First-principles data

| Formula | Symmetry | System | Method | Remark | Result | measured |
|---|---|---|---|---|---|---|
| Ti4AuAg | P4/mmm | - | MACE-MPA-0 (machine-learned potential) | - | V/N 17.2 A^3/atom | - |
| Ta3Mo5 | C2 | - | DFT (PBEsol) | - | formation energy per atom -0.15 eV/atom | - |
| In | Im-3m | - | DFT (PBEsol) | - | V/N 25.8 A^3/atom | In (I4/mmm): volume = 26.02 Å³/atom (diffraction) |
| Mn2Co3Al | Cmmm | +1.5% biaxial strain in the (100) plane | hybrid DFT (HSE06) | - | V/N 13.7 A^3/atom | - |
| ThCaF6 | Fm-3m, No. 225 | - | hybrid DFT (HSE06) | - | calculated band gap 8.89 eV | - |
| Al3GaN4 | R-3m, No. 166 | - | WC | - | calculated band gap 3.06 eV | Al0.75Ga0.25N (alloy, wurtzite, P63mc): band gap = 5.25 eV (film, 300 K, deep-UV photoluminescence) |
| WMo2 | P4/mmm | on the lattice of TaMo2 | rMS-RPBEl | - | DOS within ~0.2 eV of EF 0.521 states/eV per atom | - |
| ZnLi2SiS2Se2 | C2, No. 5 | - | hybrid DFT (HSE06) | - | average of the 4 shortest interatomic distances from the Li site 2.456 Å | - |
| PtTiNb6 | Pm-3, No. 200 | - | hybrid DFT (HSE06) | - | formation energy per atom -0.27 eV/atom | - |
| K2HOCl | P2_1/m, No. 11 | uniaxial [001] strain of -1% | PBEsol+D3 | - | calculated Eg^dir 3.998 eV | - |
| Zn4BeSSe4 | R3m, No. 160 | - | DFT (PBEsol) | - | conduction-band effective mass 0.13 mₑ | - |
| alpha-lanthanum sesquisulfide | - | - | MACE-MPA-0+D3(BJ) (machine-learned potential) | - | V/N 24.3 A^3/atom | volume = 25.78 Å³/atom (diffraction) |
| In2Ga2AlP5 | I-4m2 | on the lattice of In2Ga2AlAs5 | DFT (PBEsol) | - | lowest zone-centre optic mode frequency (negative when imaginary) 58.74 cm⁻¹ | - |
| Cd3BeTe2Se2 | Cmm2, No. 35 | - | hybrid DFT (HSE06) | - | density ρ 5.536 g/cc; average nearest-neighbor distance 2.486 Å; unit-cell parameter a 8.578 Å; lattice constant b 8.723 Å; lattice parameter c 6.089 Å; average distance from Se to the nearest atom 2.283 Å | - |
| Sb2O2Te | I4/mmm, No. 139 | - | r²SCAN+D3(BJ)-ATM | - | V/N 18.4 A^3/atom | - |
| WHfSSe3 | P3m1, No. 156 | - | rVV10 | - | bulk modulus B 46 GPa | - |
| Mg2Cd3STe4 | R3m, No. 160 | - | DFT (PBEsol) | - | harmonic average of the effective mass of holes over crystal directions 0.234 mₑ; arithmetic mean of the Voigt and Reuss shear moduli 13.30 GPa; Hill-averaged Young's modulus 36.04 GPa; elastic stiffness constant C11 62.44 GPa; elastic stiffness constant C12 31.74 GPa | - |
| AlCdSbTe | R3m, No. 160 | - | DFT (r2SCAN) | - | bulk modulus B 48 GPa | - |
| CdPbO2 | Pnma, No. 62 | pressurized to 8 GPa | DFT (r2SCAN) | without LO-TO splitting | highest Γ-point phonon frequency 532 cm⁻¹ | - |
| TiBa2LiO6 | Fm-3m, No. 225 | at the lattice parameters of LiBa2RuO6 | vdW-DF-C09 | doubtful: a missing or small moment may come from starting with too little spin, or none | DOS within ~0.2 eV of EF 1.316 states/eV per atom; maximum local spin moment 0.000 μ_B | - |
| TaNb2W3 | Amm2 | - | hybrid DFT (HSE06) | - | calculated band gap 0.00 eV | - |
| HfSn2S3Se3 | P3m1 | - | LDA (VWN) | - | calculated Eg^dir 1.097 eV | - |
| PdBaAs2 | Cmcm, No. 63 | - | PET-MAD-S 1.6 (machine-learned potential) | - | V/N 23.7 A^3/atom | - |
| Ag2LiMg4 | R-3m, No. 166 | at the lattice parameters of Mg4PdAg2 | DFT (PBEsol) | - | phonon-induced electrical resistivity parallel to the basal plane at 300 K 4.926 μΩ-cm; c-axis electron-phonon resistivity at 300 K 9.180 μΩ-cm; total EPC strength λ 0.223; electronic mean free path ℓ at 300 K 22.39 nm | - |
| YLi5F8 | I-4m2 | on the lattice of LaLi5F8 | optB88-vdW | - | calculated Eg^dir 7.403 eV | - |
| Hf2NbTiCr2N6 | C2, No. 5 | - | DFT (PBEsol) | - | bulk modulus B 268 GPa | - |
| TiRh5 | Cmmm | - | DFT (PBEsol) | - | DOS within ~0.2 eV of EF 1.071 states/eV per atom | - |
| TiAsSe | C2/m | - | DFT (LDA) | - | DOS within ~0.4 eV of EF 0.233 states/eV per atom | - |
| stannite SnHgCu2Te4 | - | ε_biax = +2.25% in the (001) plane, all other strains zero | DFT (LDA) | - | E_strained − E_unstrained 9.979 meV atom⁻¹; mean in-plane stress σ∥ (positive = tensile) 2.475 GPa | - |
| MoY3O6 | R-3, No. 148 | - | hybrid DFT (HSE06) | - | magnetization M 0.30 Bohr magnetons per atom | - |
| LaYLuAlO6 | R3 | - | hybrid DFT (HSE06) | - | calculated band gap 6.08 eV | - |
| AlGaHf2 | Fm-3m, No. 225 | - | MS-B86bl | - | formation energy per atom -0.24 eV/atom | - |